First-principles data

According to HISS, PdFe4Nb in F-43m, cubic has a calculated band gap Eg of 0.00 eV.
According to HSE06, Bi4As2TeSe3 in Cm, monoclinic has a calculated band gap Eg of 0.38 eV.
At the optB88-vdW level, TaNb2CN2 in Amm2 shows a calculated band gap Eg of 0.00 eV.
According to HISS, GaIn5Rh4Ru2 in I4mm, tetragonal has a calculated band gap Eg of 0.00 eV.
At the PBEsol level, GaSi2Ge in R3m, rhombohedral shows a calculated band gap Eg of 0.00 eV.
According to HSE06, CdAgSbO4 in I-4, tetragonal has a calculated band gap Eg of 1.50 eV.
At the HSE06+D3(BJ) level, GaIn3Te2Se2 in R3m, rhombohedral (+1.5% shear deformation between [1-100] and [11-20]) shows a calculated band gap Eg of 0.52 eV.
According to r2SCAN, Hg2SSe in Pmc21, orthorhombic has a calculated band gap Eg of 0.00 eV.
According to HSE06, Pd2SrP2 in P4/mmm, tetragonal has a calculated band gap Eg of 0.00 eV. In the lab, Pd2SrP2 (ThCr2Si2 type, I4/mmm) shows a band gap of 0 eV (a metal, no gap).
According to LDA, Zr3SSe5 in P3m1, trigonal (pressure: 2 GPa) (remark: doubtful: the gap is so narrow that the bands may be crossed or inverted) has a calculated band gap Eg of 0.06 eV.
At the HSE06 level, HgZnS2 in I-42d, tetragonal shows a calculated band gap Eg of 1.61 eV.
According to PBEsol, NaICl2 in C2/c, monoclinic has a calculated band gap Eg of 1.70 eV.
According to HSE06@PBE, InAlN2 in P3m1 (+1.5% uniaxial strain along [0001]) has a calculated band gap Eg of 1.91 eV. In experiments on Al0.5In0.5N (alloy, wurtzite, P63mc), the optical gap is 2.56 eV (film, sputtered on sapphire, degenerate n-type 10^20-10^21 cm-3, Burstein-Moss shifted).
At the r2SCAN+D3(BJ)-ATM level, ZrSe2 in Pbca, orthorhombic shows a calculated band gap Eg of 0.95 eV. Experimentally, ZrSe2 (1T, P-3m1) has a band gap of 1.2 eV.
According to HSE06, SrCa3Au4As4 in C2/m has a calculated band gap Eg of 0.00 eV.
According to PBEsol, InCu3Zr4 in P4/mmm, tetragonal has a calculated band gap Eg of 0.00 eV.